VAu3 (space group P4/nmm) was studied in MS0 (remark: doubtful: it relaxed to a cell whose proportions differ from the given one's by over 8%), where its average volume per atom equals 16 Å³/atom.
zircon-type LuPO4 (space group I4_1/amd, No. 141) was studied in LAK, where its average volume per atom equals 12 Å³/atom. Measurements on LuPO4 (I41/amd) find a volume of 11.44 Å³/atom (298 K, diffraction).
Within HSE06, SnSi4Ge2C (space group Pm, No. 6) is found to have an average volume per atom of 19 Å³/atom.
MoPt2Au2 (space group P-3m1) was studied in HSE06, where its average volume per atom equals 16 Å³/atom.